Compound; Symmetry; System; Method; Calculated band gap [eV]; experimental value
AlBiCsH; P3m1, #156; -; DFT (r2SCAN); 0.94; -
CuPdTe₄; P2/m, #10; -; HSEsol; 0.00; -
AlInK₂Sb₂; Cm, #8; 1/1 superlattice; hybrid DFT (HSE06); 0.75; -
GeNi₂SiZr; I4mm, #107; 1/1 superlattice; WC; 0.00; -
Cu₄MgPd₆Zn; P3̄m1, #164; 1/1 superlattice; MS-B86bl; 0.00; -
ordered Ba₀.₅Ca₀.₅Ag₂; Pmmm, #47; 1/1 superlattice; hybrid DFT (HSE06); 0.00; -
CoIrZr₄; I422, #97; -; DFT (r2SCAN); 0.00; -
Mn2Ga2Se5; -; sheet, two layers, parallel, Se over Ga; PBEsol+SOC; 0.00; -
Co4Ni4N; I4/mmm; 1 + 1 superlattice; hybrid DFT (HSE06); 0.00; -
MnNi₆Sn; P4/mmm, #123; 1/1 superlattice; PBEsol+SOC; 0.00; -
LaMnRh₂Y; Pmmm, #47; 1/1 superlattice; MS2; 0.00; -
AgIn₄Ni; P4/nbm, #125; 1/1 superlattice; DFT (LDA); 0.00; -
GaLaSe₂; Pmn2₁, #31; -; Hartree-Fock; 7.16; -
NbWFe2Co8; P-4m2; 1 + 1 superlattice; hybrid DFT (HSE06); 0.00; -
Co₄IrPtTi₂; P4/mmm, #123; 1/1 superlattice; PBEsol+DMFT; 0.00; -
K2AlRhSeS3; Cm; 2 + 2 superlattice; hybrid DFT (HSE06); 2.57; -
AgCuS₃Zr; Cmcm, #63; -; hybrid DFT (HSE06); 1.44; -
KRbCu2C4; P4/mmm; 2 + 2 superlattice; SOGGA11-X; 4.86; -
Co₂Nb₃Ni₂Ta; I4mm, #107; 1/1 superlattice; HISS; 0.00; -
SrSnN2; I-42d; -; r2SCANh; 2.28; -
BaLa2Co; R3m; -; hybrid DFT (HSE06); 0.00; -
cubic zirconium mononitride; -; -; DFT (PBEsol); 0.00; band gap 0 eV (a metal, no gap)
Mg4ZnSiAl4; Pmma; 2 + 2 superlattice; hybrid DFT (HSE06); 0.00; -
ordered Cd₀.₅Hg₀.₅O; Pmma, #51; 1/1 superlattice; DFT (PBEsol); 0.00; -